{"formula": "3R-MoS2", "sg": "R3m, No. 160", "case": "under uniaxial strain of +2% in the [0001] direction", "lab value": "unstrained MoS2 (R3m): volume 17.68 Å³/atom (diffraction)", "xc": "PET-OMat-S+D3(BJ) (machine-learned potential)", "atomic volume [Å3/atom]": 18}
{"formula": "PtCoRuSi6", "sg": "Imm2, No. 44", "xc": "DFT (PBEsol)", "atomic volume [Å3/atom]": 14}
{"formula": "rock salt ZnS", "lab value": "ZnS (8-layer polytype, P63mc): volume 19.71 Å³/atom (diffraction)", "xc": "r2SCAN meta-GGA", "atomic volume [Å3/atom]": 16}
{"formula": "PdCuAgCo", "sg": "P3m1, No. 156", "case": "(0001) in-plane biaxial strain of +0.8%", "xc": "EAM (force field)", "atomic volume [Å3/atom]": 16}
{"formula": "Zn3Ag", "sg": "P-6m2, No. 187", "xc": "PBE+D4", "atomic volume [Å3/atom]": 15}
{"formula": "WMo3S8", "sg": "Pmm2", "case": "-1.5% biaxial strain in the (010) plane", "xc": "MACE-MPA-0+D3(BJ) (machine-learned potential)", "atomic volume [Å3/atom]": 17}
{"formula": "RbSrFe4As4", "sg": "C2/m", "xc": "SevenNet-l3i5 (machine-learned potential)", "atomic volume [Å3/atom]": 19}
{"formula": "AlTlF4", "sg": "P4/mmm, No. 123", "case": "under uniaxial strain of -1.5% in the [001] direction", "lab value": "unstrained AlTlF4 (P4/mmm): volume 14.23 Å³/atom (diffraction)", "xc": "PET-OMAD-S (machine-learned potential)", "atomic volume [Å3/atom]": 14}
{"formula": "MnCrCdO4", "sg": "C2/c, No. 15", "xc": "PET-OMat-S (machine-learned potential)", "atomic volume [Å3/atom]": 12}
{"formula": "beta-MoSi2", "sg": "P6222", "case": "+2.4% uniaxial strain along [1-100]", "lab value": "unstrained MoSi2 (I4/mmm): volume 13.42 Å³/atom (diffraction)", "xc": "PET-OMAD-S (machine-learned potential)", "atomic volume [Å3/atom]": 13}
{"formula": "hcp Cd", "case": "(10-10) in-plane biaxial strain of -4.5%", "lab value": "unstrained Cd (P63/mmc): volume 21.59 Å³/atom (diffraction)", "xc": "r2SCAN meta-GGA", "remark": "doubtful", "atomic volume [Å3/atom]": 22}
{"formula": "B2 MnNi", "lab value": "volume 13.23 Å³/atom (diffraction)", "xc": "MEAM (force field)", "atomic volume [Å3/atom]": 12}
{"formula": "CrFeHgZn", "sg": "P4mm", "case": "at 8 GPa", "xc": "SevenNet-0 (machine-learned potential)", "remark": "not the ground state", "atomic volume [Å3/atom]": 14}
{"formula": "AlGa2N3", "sg": "Cc, No. 9", "case": "(001) in-plane biaxial strain of -2%", "xc": "PET-MAD-S 1.6 (machine-learned potential)", "atomic volume [Å3/atom]": 11}
{"formula": "Al2GaSb2As", "sg": "P3m1, No. 156", "case": "(10-10) in-plane biaxial strain of +3%", "xc": "PBEsol+D3(BJ)", "atomic volume [Å3/atom]": 27}
{"formula": "weberite-type TaY3O7", "sg": "C2221, No. 20", "lab value": "volume 13.17 Å³/atom (diffraction)", "xc": "DFT (PBEsol)", "atomic volume [Å3/atom]": 13}
{"formula": "InSb3Se2Te4", "sg": "Cm, No. 8", "xc": "PBE+D3(BJ)", "atomic volume [Å3/atom]": 30}
{"formula": "ordered Hf0.5Zr0.5O2", "sg": "R-3m, No. 166", "case": "at 1.5 gigapascals", "xc": "r2SCAN meta-GGA", "atomic volume [Å3/atom]": 11}
{"formula": "zinc-blende AlAs", "sg": "F-43m", "lab value": "volume 22.67 Å³/atom (diffraction)", "xc": "r2SCAN meta-GGA", "atomic volume [Å3/atom]": 23}
{"formula": "V2Ti3CN4", "sg": "R-3m, No. 166", "xc": "GFN1-xTB (tight binding)", "atomic volume [Å3/atom]": 8}
{"formula": "ordered Hf0.5Zr0.5GeO4", "sg": "P2, No. 3", "xc": "r2SCAN meta-GGA", "atomic volume [Å3/atom]": 11}
{"formula": "Mo", "sg": "P63/mmc", "lab value": "Mo (Im-3m): volume 15.59 Å³/atom (diffraction)", "xc": "optB88-vdW", "atomic volume [Å3/atom]": 16}
{"formula": "TiBaS3", "sg": "Amm2, No. 38", "lab value": "TiBaS3 (P63/mmc): volume 22.92 Å³/atom (diffraction)", "xc": "DFT (PBEsol)", "atomic volume [Å3/atom]": 22}
{"formula": "In8NiLa2", "sg": "P4/mmm, No. 123", "xc": "DFT (PBE)", "atomic volume [Å3/atom]": 25}